Simulation summary

Compound	Space group	System	Functional	Remark	Result	experiment
rhombohedral Sb2Se3	R-3m	-	PBE+D3	-	mean atomic volume 27.3 Å³/atom	Sb2Se3 (Pnma): volume = 27.09 Å³/atom (diffraction)
TaN (tantalum nitride)	P-62m	(10-10) facet, 7.5 Å thick film	DFT-LDA	-	surface energy per unit area 3.35 J/m2	-
ordered Hf0.5Zr0.5Ti2VSi4	Cmmm	-	GGA-PBE	-	theoretical band-gap energy 0.00 eV	-
ordered Hf0.5Zr0.25Ti0.25O2	P-42m	-	GGA-PBE	-	ρ_calc 7.890 g/cm³; mean distance to the closest neighbouring atom 2.005 Å; cell parameter a 5.079 Å; lattice constant c 5.092 Å; mean Ti–neighbor distance (4 nearest neighbors) 1.870 Å	-
aragonite-type SrCO3(0 1 0) surface	-	10.3 Å thick film	PBE+D3	-	surface energy per unit area 1.00 J/m2	-
SnO2	P3121	(0001) surface, 8.5 Å film	GGA-PBE	-	mean distance to the closest neighbouring atom 1.973 Å; slab thickness between the outermost nuclei 6.090 Å; minimum distance between any two atoms 1.937 Å	-
ReMoS2Te2	Imm2	Bi_{Te} defect (next to 2 Mo and 1 Re), 12.5% Bi doping	DFT-LDA	doubtful: the average over energy may be far from the value at the Fermi level itself, and can even change the other way	density of states within about 0.4 eV of the Fermi energy 0.360 states/eV per atom	-
Ni2AuSn	Fm-3m	(110) surface, 6.6 Å film	SevenNet-0 (machine-learned potential)	-	surface energy per unit area 1.00 J/m2	-
MoSeTe	P63mc	two-dimensional crystal, number of layers: 3	r²SCAN+rVV10	-	mean distance to the closest neighbouring atom 2.602 Å; vertical height h between the lowest and highest atoms 17.14 Å; average layer spacing d_avg 6.841 Å	-
HfSn3O8	P2/m	Ga substituting for Sn (site 2 of 2), 1 in 6	r²SCAN	doubtful	net magnetic moment of the simulation cell (spin only) 0.159 Bohr magnetons; highest spin moment of any atom 0.046 Bohr magnetons	-
L10 NiFe(1 1 0) surface	P4/mmm	8.7 Å thick film	DFT-LDA	-	net magnetic moment μ 1.65 Bohr magnetons per atom	-
AlBN2(11-20) surface	R3m	14.2 Å thick film	HSE	doubtful: the cells may differ in a second way, such as a distortion that only some of them made, so their differences needn't come from the stated change	theoretical smallest direct gap 3.546 eV	-
ordered CsBr0.5I0.5(1 1 0) surface	P4/mmm	15.5 Å thick film	r²SCAN	-	electron affinity χ 0.97 eV	-
Pt10AuAlP2 (platinum gold aluminum phosphide)	Pmmm	Vac_{P}^{×} defect, 28-atom cell, μ_i = μ_i(pure element)	GGA-PBE	-	E_form 2.80 eV	-
FePd intermetallic	R-3m	(11-20) facet, 6.8 Å thick film	GGA-PBE	-	mean distance to the closest neighbouring atom 2.581 Å; slab thickness between the outermost nuclei 5.445 Å; minimum distance between any two atoms 2.474 Å	-
HgZn2Sn3P6	P-4m2	Nb substituting for Sn (site 2 of 2), 1 in 6	HSE03	doubtful: the step to a band edge, which was taken from another method's bands, may not hold here	theoretical HOMO-LUMO gap 0.000 eV	-
ordered Ga0.25Al0.75Sb	P-4m2	-	DFT-LDA	-	cell parameter a 4.328 Å; lattice constant c 12.20 Å	-
Ba4HfZr3S12	P-1	-	PET-OMAD-S (machine-learned potential)	-	mean atomic volume 24.2 Å³/atom	-
wurtzite InN(11-20) surface	-	5.3 Å thick film	PBE+D4	-	theoretical band-gap energy 0.41 eV	bulk InN (P63mc): band gap = 0.7 eV (photoluminescence)
rock salt TiN(1 1 0) surface	Fm-3m	7.5 Å thick film	MACE-MPA-0 (machine-learned potential)	-	surface energy per unit area 2.58 J/m2	-
ordered Sn0.5Ge0.5O2(1 0 0) surface	Pmn21	4.6 Å thick film	GGA-PBEsol	-	surface energy per unit area 1.89 J/m2	-
CeTe (cerium telluride)	-	thin film exposing the (110) face, ~8 Å thick, outermost Ce replaced by Bi	r²SCAN	-	work function 4.26 eV	-
AlGaNAs	P3m1	-	PBEsol+D3	-	density of states within about 0.2 eV of the Fermi energy 0.137 states/eV per atom	-
SnHfSi2O8	I-4m2	Al_{Si} defect (site 1 of 2), sublattice concentration 1/6	GGA-PBEsol	-	cell parameter a 6.537 Å; lattice constant c 6.084 Å; average bond length at the dopant site (4 nearest neighbors) 1.745 Å; ΔV_atom/V_atom 1.019 %	-
NiAs-type RhTe	-	Vac_{Rh}^{×} defect, simulation box of 32 atoms	GGA-PBE	-	density of states within about 0.4 eV of the Fermi energy 0.632 states/eV per atom	-
B2 MnNi(1 1 0) surface	-	8.1 Å thick film	GGA-PBEsol	-	net magnetic moment μ 2.14 Bohr magnetons per atom	-
face-centered cubic Th(1 1 0) surface	-	10.5 Å thick film	r²SCAN	-	work function 2.99 eV	Th (Fm-3m): work function = 3.45 eV
Ni6PSn2	P-62m	-	PET-OMat-S (machine-learned potential)	-	mean atomic volume 13.4 Å³/atom	-
KFe2As2 (potassium iron arsenide)	I4/mmm	(1 0 1) facet, 7.1 Å thick film	GGA-PBEsol	-	surface energy per unit area 1.04 J/m2	-
ordered Sc0.6In0.2Al0.2N	Imm2	-	vdW-DF	doubtful: it includes the strain energy of another functional's geometry	formation energy per atom -1.46 eV atom⁻¹	-
Hf2IrPtSi2 (hafnium iridium platinum silicide)	Pmc21	Vac_{Si}^{×} defect (site 2 of 2), 24-atom cell, μ_i = μ_i(pure element)	GGA-PBEsol	-	E_form 3.16 eV	-
Co4Al3Fe intermetallic	Im-3m	Cr_{Fe} defect, sublattice concentration 1/4	GGA-PBE	-	density of states within about 0.4 eV of the Fermi energy 0.526 states/eV per atom; spin polarization near E_F 41.57 %; net magnetic moment of the simulation cell (spin only) 18 Bohr magnetons; highest spin moment of any atom 2.688 Bohr magnetons	-